DFT results

compound & space group & functional & remark & net spin moment [μ_B/atom] & measured \\
\hline
cubic Hf4Cu3SrO12 & Im-3, no. 204 & r²SCAN+U & - & 0.00 & - \\
monoclinic Rh3Rb2Te6 & C2/m, no. 12 & rev-vdW-DF2 & - & 0.00 & - \\
orthorhombic TiScNaO4 & Pmc21, no. 26 & r2SCAN meta-GGA & - & 0.00 & - \\
triclinic Ag6SiF12 & P-1, no. 2 & r2SCAN meta-GGA & - & 0.00 & - \\
monoclinic Pd3CaP2 & C2/m, no. 12 & r2SCAN meta-GGA & - & 0.00 & - \\
Li2FeF5 & C2/c & r²SCAN+U & - & 0.00 & - \\
tetragonal CrCuTeO6 & P42nm, no. 102 & r²SCAN+U & - & 0.11 & - \\
Li2Mo4O13 & P-1 & r²SCAN+U & - & 0.00 & - \\
ZrTi3C2 & P-3m1 & r2SCAN meta-GGA & - & 0.07 & - \\
Bi2FeGaO6 & R3 & HSE06 hybrid DFT & - & 0.00 & - \\
tetragonal CrGeSbO6 & P-421m, no. 113 & r²SCAN+U & - & 0.00 & - \\
post-perovskite IrCaO3 & - & r2SCAN meta-GGA & the magnetic order is undecided & 0.20 & saturation moment per atom 0.008 μB (polycrystal, 5 K, SQUID magnetometry) \\
orthorhombic Sn3Rh & Cmce, no. 64 & r2SCAN meta-GGA & - & 0.00 & - \\
HfMnNi4 & F-43m & r2SCAN meta-GGA & - & 0.82 & - \\
monoclinic NaCuSO4F & C2/c, no. 15 & r²SCAN+U & - & 0.00 & - \\
V5Pt & C2/m & r2SCAN meta-GGA & - & 0.00 & - \\